Calculated properties

According to r²SCAN, the (0001) surface of MgCuO3 [R-3] (4.6 Å film) (remark: doubtful) has a work function of 4.51 eV.

At the PBE+D3(BJ) level, a sheet of MoSeTe [R3m] (4 layers) (remark: doubtful) shows a work function of 5.32 eV.

At the HSEsol level, a (112̄0) slab of tungsten dinitride (WN₂) [P6̄m2] (film 5.8 angstroms in thickness) shows a work function of 3.89 eV.

According to PBE, a (001) slab of cobalt monoboride (CoB) [Pnma] (film 3.9 angstroms in thickness) has a work function of 5.23 eV.

Measurements on the (001) surface of TaC (Fm-3m) find a work function of 4.3 eV ((001) face, experiment quoted from Aizawa). According to PBE, a (001) slab of B1 tantalum(IV) carbide (film 6.7 angstroms in thickness) has a work function of 3.52 eV.

In the lab, the (110) surface of NiAl (Pm-3m) shows a work function of 4.8 eV (single crystal, (110) face). According to PBEsol, a (110) slab of B2 nickel monoaluminide (film 14.2 angstroms in thickness) has a work function of 4.84 eV.

According to PBE, a (110) slab of ordered Zr₀.₅Ti₀.₅N [P4/mmm] (film 4.5 angstroms in thickness) has a work function of 2.52 eV.

At the PBE level, a (111) slab of ordered Mg₀.₇₅Cd₀.₂₅ [Pm3̄m] (film 5.0 angstroms in thickness) shows a work function of 3.82 eV.